1. MoFeCo3Cu3 (P-4m2): PBEsol cell length a 3.541 Å, lattice constant c 7.211 Å, mass per unit volume 9.535 g/cm^3, average distance from each atom to its closest neighbor 2.495 Å
2. MnFe2Ni9 (Cmmm), -1.5% biaxial strain in the (001) plane: PBEsol cell length a 4.870 Å, lattice parameter b 14.61 Å, lattice constant c 3.556 Å, mass per unit volume 9.121 g/cm^3, average distance from each atom to its closest neighbor 2.422 Å, shortest Ni–neighbor distance in the first coordination shell 2.417 Å
3. GeSi2O6 (C2), uniaxially strained by +0.8% along [001]: PBEsol cell length a 8.634 Å, lattice parameter b 4.916 Å, lattice constant c 5.566 Å, mass per unit volume 3.160 g/cm^3, average distance from each atom to its closest neighbor 1.650 Å, shortest Si–neighbor distance in the first coordination shell 1.633 Å
4. HfMnO2Br2 (Pmm2), uniaxially strained by +3.6% along [010]: rev-vdW-DF2 cell length a 3.547 Å, lattice parameter b 4.109 Å, lattice constant c 8.473 Å, mass per unit volume 5.718 g/cm^3, average distance from each atom to its closest neighbor 2.276 Å, shortest Mn–neighbor distance in the first coordination shell 2.213 Å
5. orthorhombic Co2P, +2.4% (100) biaxial strain: PBEsol cell length a 5.224 Å, lattice parameter b 3.552 Å, lattice constant c 6.689 Å, mass per unit volume 7.966 g/cm^3, average distance from each atom to its closest neighbor 2.191 Å, shortest Co–neighbor distance in the first coordination shell 2.159 Å; vs experiment: Co2P (oP12, Pnma): a = 5.67 Å (on the paper's own axes); unstrained Co2P (Pnma): density = 7.55 g/cm³ (theoretical density)
6. AuScGe (P63mc), +1% (11-20) biaxial strain: r2SCAN cell length a 4.348 Å, lattice constant c 6.985 Å, mass per unit volume 9.222 g/cm^3, average distance from each atom to its closest neighbor 2.681 Å, shortest Ge–neighbor distance in the first coordination shell 2.600 Å, d_max from Ge to its first coordination shell 3.301 Å; vs experiment: unstrained AuScGe (P63mc): a = 4.308 Å (Guinier powder X-ray diffraction)
7. InSc2N3 (P4/mmm), uniaxially strained by +3% along [001]: PBEsol cell length a 3.175 Å, lattice constant c 14.09 Å, mass per unit volume 5.769 g/cm^3, average distance from each atom to its closest neighbor 2.242 Å, shortest N–neighbor distance in the first coordination shell 2.232 Å, d_max from N to its first coordination shell 2.420 Å
8. Mg2OsH6 (Fm-3m): PBEsol cell length a 6.613 Å, mass per unit volume 5.625 g/cm^3, average distance from each atom to its closest neighbor 1.838 Å, shortest H–neighbor distance in the first coordination shell 1.695 Å, d_max from H to its first coordination shell 1.695 Å; vs experiment: a = 6.683 Å (K2PtCl6 type, powder, X-ray and neutron diffraction)